Compound; Space group; System; Functional; Remark; Result; observed
TiPtS2Se2; Pm; neutral Li at an interstitial site (Li_i), vs. pure elements, 24 atoms/cell; MS-PBEl; doubtful: it includes the strain energy of another functional's geometry; formation energy -1.24 eV; -
CaLa3Fe4O12; Pm; neutral O vacancy (site 5 of 8), 40-atom cell; r²SCAN+rVV10; -; "DOS within ~0.4 eV of EF 0.208 states/eV per atom; spin polarization around the Fermi energy -35.57 %; total magnetic moment per cell 36.84 μB; maximum spin magnetic moment on a single atom 3.977 μB"; -
ordered Cd0.2Zn0.8Te; Cm; neutral Te self-interstitial (Te_i), cell size N_atoms = 30; evGW0@r²SCAN; -; "calculated maximum bandgap in the neighbourhood of the Fermi energy 1.898 eV; calculated energy separation between the highest filled and lowest empty states 1.898 eV"; -
Mg6SiO8; Fm-3m; Al substituting for Mg, 1 in 12; vdW-DF3-opt1; -; "calculated maximum bandgap in the neighbourhood of the Fermi energy 4.640 eV; calculated energy separation between the highest filled and lowest empty states 0.000 eV"; -
dirhodium trioxide(II); -; (100) facet, 3.6 Å slab; r2SCAN; -; EA 4.22 eV; -
chalcopyrite cadmium silicon diphosphide; -; Sb on the P site (Sb_P), 1 out of 16; PBEsol; -; "calculated maximum bandgap in the neighbourhood of the Fermi energy 1.123 eV; calculated energy separation between the highest filled and lowest empty states 1.123 eV"; undoped CdSiP2 (I-42d): band gap = 2.2 eV
IrSbS; Pca2_1; -; HISS; -; calculated energy gap 2.15 eV; -
Sn2Si5CGe6; P1; neutral Si on the Sn site (Si_Sn) (site 2 of 2), vs. pure elements, 28 atoms/cell; HSE06; doubtful: it includes the strain energy of another functional's geometry; formation energy -0.49 eV; -
LaCrCl2F4; I4/mmm; -; r2SCAN; doubtful; CBM effective mass 0.99 m₀; -
La2Zr2BiSb; Fmm2; -; PBEsol; -; "elastic constant C33 127.3 GPa; elastic constant C44 29.37 GPa; Poisson's ratio (Voigt–Reuss–Hill average) 0.314; polycrystalline longitudinal elastic wave velocity vl 3.856 km s⁻¹; S-wave velocity of the polycrystalline material 2.007 km s⁻¹; Debye temperature (elastic) 221.1 K"; -
CsAsH2; Cm; -; HSE06; -; minimum distance between any two atoms 1.528 Å; -
Sc3NbO; Pm-3m; neutral O vacancy, 40-atom cell; r2SCAN; -; DOS within ~0.4 eV of EF 1.026 states/eV per atom; -
Li4TeSeO8; P222_1; -; SOGGA; -; calculated energy gap 2.16 eV; -
NaIBr3; P-1; -; HSE06; doubtful; CBM effective mass 1.14 m₀; -
ZrNiGe half-Heusler; -; -; MACE-MPA-0+D3(BJ) (machine-learned potential); -; "polycrystalline longitudinal elastic wave velocity vl 5.977 km s⁻¹; S-wave velocity of the polycrystalline material 3.213 km s⁻¹; Debye temperature (elastic) 418.7 K"; -
uranium(IV) oxysulfide; P4/nmm; Cl on the S site (Cl_S), 1 out of 8; PET-OMat-S (machine-learned potential); -; energy of substitution -0.35 eV; -
ordered KCaAs0.25P0.75; I4mm; -; MACE-MPA-0 (machine-learned potential); -; V/N 31.4 Å^3/atom; -
ordered PbS0.75Se0.25 (100); Pmmn; 4.2 Å slab; PBEsol; -; calculated energy gap 1.61 eV; -
ordered In0.5Ga0.5As0.5Sb0.5; P222_1; -; r2SCAN; -; V/N 28.7 Å^3/atom; -
Mg7AgSi4; P-1; small pair separation; r²SCAN+rVV10; -; DOS within ~0.4 eV of EF 0.250 states/eV per atom; -
Ca2Cu3O5; Cmmm; (100) surface, 5.8 Å film; r2SCAN; -; surface energy per unit area 1.21 J/m^2; -
TaNbMoP3; Amm2; Zr on the Nb site (Zr_Nb), 1 out of 5; PBEsol; -; energy of substitution -0.33 eV; -
Ta10Ge7; P-31m; In on the Ge site (In_Ge) (6-fold site), 1 out of 14; PBEsol; -; energy of substitution 2.71 eV; -
Ta8Rh (100); I4/mmm; 9.7 Å slab; PET-OMat-S (machine-learned potential); -; surface energy per unit area 2.89 J/m^2; -